First-principles data

Crystal; Symmetry; Method; Result; measured
Cs2In2O16Te6; P-1; optB88-vdW; "cell length a 5.855 Å; cell length b 7.768 Å; length of lattice vector c 11.315 Å; lattice angle α 79.83 degrees; β 89.34 degrees; interaxial angle gamma 68.73 degrees"; -
STl2; R3; PBEsol; "cell length a 12.141 Å; length of lattice vector c 17.947 Å"; a = 12.2, c = 18.17 Å (distorted anti-CdI2 type, synthetic)
akimotoite (MgSiO3); R-3; r2SCAN+D4; "cell length a 4.721 Å; length of lattice vector c 13.516 Å"; a = 4.728, c = 13.559 Å (ilmenite type)
α-MoO3; Pnma; vdW-DF2; "cell length a 14.784 Å; cell length b 3.736 Å; length of lattice vector c 4.004 Å"; a = 13.86, b = 3.697, c = 3.962 Å (diffraction, on the paper's own axes)
AsK3Se11Ta2; Cc; r2SCAN; "cell length a 15.054 Å; cell length b 13.191 Å; length of lattice vector c 10.043 Å; β 100.00 degrees"; -
Ba4O10Ru3; Cmce; AM05; "cell length a 5.715 Å; cell length b 13.223 Å; length of lattice vector c 12.991 Å"; a = 5.776, b = 13.271, c = 13.083 Å (single crystal, 295 K, single-crystal X-ray diffraction, on the paper's own axes)
B2CNi2Tm; I4/mmm; r2SCAN+D4; "cell length a 3.453 Å; length of lattice vector c 10.466 Å"; a = 3.494, c = 10.613 Å (298 K)
celestine (O4SSr); -; optB86b-vdW; "cell length a 8.362 Å; cell length b 5.347 Å; length of lattice vector c 6.883 Å"; a = 8.36 Å (synchrotron powder XRD, on the paper's own axes)
tetragonal Na3SbS4; P-421c; MS2; "cell length a 7.122 Å; length of lattice vector c 7.269 Å"; a = 7.145, c = 7.277 Å (tetragonal)
In3Lu5; P63/mcm; r2SCAN+D4; "cell length a 8.802 Å; length of lattice vector c 6.352 Å"; -
KIn(TeO3)2; Pnma; RPBE; "cell length a 14.056 Å; cell length b 5.961 Å; length of lattice vector c 9.021 Å"; a = 13.304, b = 5.834, c = 8.251 Å (298 K, diffraction, on the paper's own axes)
CaAl4O7; C2/c; HSE06+D3; "cell length a 12.757 Å; cell length b 8.820 Å; length of lattice vector c 5.408 Å; β 106.40 degrees"; a = 12.894, b = 8.89, c = 5.449 Å (powder, X-ray diffraction, on the paper's own axes)
B4Li2O7; I41cd; HSEsol; "cell length a 9.401 Å; length of lattice vector c 10.499 Å"; a = 9.47, c = 10.26 Å (tetragonal)
LaPt; Cmcm; PBE; "cell length a 3.997 Å; cell length b 11.179 Å; length of lattice vector c 4.579 Å"; a = 3.974, b = 11.037, c = 4.558 Å (on the paper's own axes)
bcc V; -; HSE06; cell length a 2.983 Å; a = 3.039 Å (bcc, 298 K)
CMo2; Pbcn; HSEsol; "cell length a 4.670 Å; cell length b 5.970 Å; length of lattice vector c 5.155 Å"; a = 4.733, b = 6.029, c = 5.205 Å (orthorhombic beta phase, 300 K, Pbcn setting, powder XRD, on the paper's own axes)
Zn2MoO4(TeO3); P21; vdW-DF3-opt2; "cell length a 5.174 Å; cell length b 8.415 Å; length of lattice vector c 7.250 Å; β 99.41 degrees"; -
FeB-type LaSi; Pnma; r2SCAN+D3; "cell length a 8.422 Å; cell length b 4.001 Å; length of lattice vector c 6.045 Å"; a = 8.38, b = 3.99, c = 6.02 Å (diffraction, on the paper's own axes)
NaMnF3; Pnma; HSEsol; "cell length a 5.704 Å; cell length b 7.915 Å; length of lattice vector c 5.474 Å"; a = 5.747, b = 8.004, c = 5.548 Å (diffraction, on the paper's own axes)
In2Na2S6Si; Cc; r2SCAN+rVV10; "cell length a 12.020 Å; cell length b 7.758 Å; length of lattice vector c 12.213 Å; β 108.63 degrees"; -
tetragonal KN3; I4/mcm; HSE06; "cell length a 6.160 Å; length of lattice vector c 7.178 Å"; a = 6.1, c = 7.07 Å (F5_2 type)
InO4V; Cmcm; r2SCAN0; "cell length a 5.699 Å; cell length b 8.478 Å; length of lattice vector c 6.604 Å"; a = 5.758, b = 8.53, c = 6.587 Å (powder X-ray diffraction, on the paper's own axes)
CuP2; P21/c; r2SCAN+rVV10; "cell length a 5.754 Å; cell length b 4.776 Å; length of lattice vector c 7.480 Å; β 112.61 degrees"; a = 5.8, b = 4.806, c = 7.526 Å (X-ray diffraction, on the paper's own axes)
Cr2O12S3; R-3; r2SCANh; "cell length a 8.131 Å; length of lattice vector c 22.014 Å"; a = 8.124, c = 21.944 Å (diffraction)